* manganese cobalt germanide (Mn3Co2Ge3) (P63/mcm, no. 193): MACE-MPA-0 (machine-learned potential) volume 12.8 Å³/atom
* calcium uranium oxide (CaUO4) (R-3m, no. 166): r²SCAN volume 12.7 Å³/atom
* BaMgO2 (P4/nmm): r²SCAN volume 15.1 Å³/atom
* HfPdCu intermetallic (P4/mmm, no. 123): r²SCAN volume 15.9 Å³/atom
* calcium lanthanum palladium germanide (CaLaPd4Ge2) (P-6m2, no. 187): PET-OMat-S (machine-learned potential) volume 20.4 Å³/atom
* RhCu8 intermetallic (I4/mmm, no. 139): r²SCAN volume 11.8 Å³/atom
* Cu2Fe2Co2SnGe3 (Pmm2, no. 25): PBEsol volume 13.1 Å³/atom
* MnAsSeS3 (P-1, no. 2): r²SCAN+rVV10 volume 20.1 Å³/atom
* Nb2CoIr5 intermetallic (I4/mmm, no. 139): PET-OMat-S (machine-learned potential) volume 14.7 Å³/atom
* InAl4P4As (R3m, no. 160): PBEsol volume 21.9 Å³/atom
* Ge5S2Se2Te (R3m): PET-OMat-S (machine-learned potential) volume 23.7 Å³/atom
* CdHg4S2Se3 (Imm2, no. 44): PET-OMat-S+D3(BJ) (machine-learned potential) volume 27.9 Å³/atom
* BaSi2 (P4332): PBEsol volume 24.6 Å³/atom [experimental value: BaSi2 (P-3m1): volume 25.20 Å³/atom (diffraction)]
* Sc10SnSiSe8 (P4/m): PET-OMAD-S (machine-learned potential) volume 20.2 Å³/atom
* Pb3SSe2 (P-3m1, no. 164): r²SCAN volume 28.5 Å³/atom
* yttrium copper silicide (YCuSi) (P-6m2, no. 187): PBEsol (remark: doubtful: it relaxed to a cell whose proportions differ from the given one's by over 8%) volume 18.0 Å³/atom [experimental value: YCuSi (P63/mmc): volume 18.49 Å³/atom (diffraction)]
* Ta2NbVO10 (Pm): PBEsol volume 16.7 Å³/atom
* indium gallium aluminum telluride (InGaAlTe4) (I-4, no. 82): r²SCAN-L (remark: doubtful: it relaxed to a cell whose proportions differ from the given one's by over 8%) volume 34.6 Å³/atom
* Mo2O2Br3Cl5 (P1, no. 1): r²SCAN+rVV10 volume 24.2 Å³/atom
* RaZnPF (P4/nmm): r²SCAN volume 21.6 Å³/atom
* Mg4La3 intermetallic (I4/mmm, no. 139): MACE-MPA-0 (machine-learned potential) volume 29.8 Å³/atom
* Zr6Bi2SbO6 (Fmmm, no. 69): MACE-MPA-0 (machine-learned potential) volume 16.2 Å³/atom
* double perovskite Sr2CoWO6 (I4/m, no. 87): PBEsol (remark: not the ground state) volume 12.1 Å³/atom [experimental value: Sr2CoWO6 (P21/c): volume 12.39 Å³/atom (diffraction)]
* LaSc3N2O3 (Cm, no. 8): HSE06 volume 14.1 Å³/atom
* layered perovskite Sr2RuO4 (I4/mmm, no. 139): r²SCAN volume 13.6 Å³/atom [experimental value: volume 13.56 Å³/atom (diffraction)]
* calcium mercury bromide (Ca2HgBr6) (C2/m, no. 12): r²SCAN+D3(BJ) volume 31.4 Å³/atom
* Ruddlesden-Popper Sr2TiO4 (I4/mmm): PBEsol volume 13.4 Å³/atom [experimental value: volume 13.58 Å³/atom (diffraction)]
* iron cobalt nitride (Fe3CoN4) (P-43m, no. 215): TM volume 9.3 Å³/atom
* KRbAsOF5 (Imm2, no. 44): HSE06 volume 17.2 Å³/atom
* Nb5WMo4 (P4/mmm): PET-OMAD-S (machine-learned potential) volume 16.3 Å³/atom
* NaYSSe (R3m, no. 160): HSE06 volume 24.1 Å³/atom
* Pt10CdSbSi2 (I4/mmm, no. 139): HSE06 volume 15.8 Å³/atom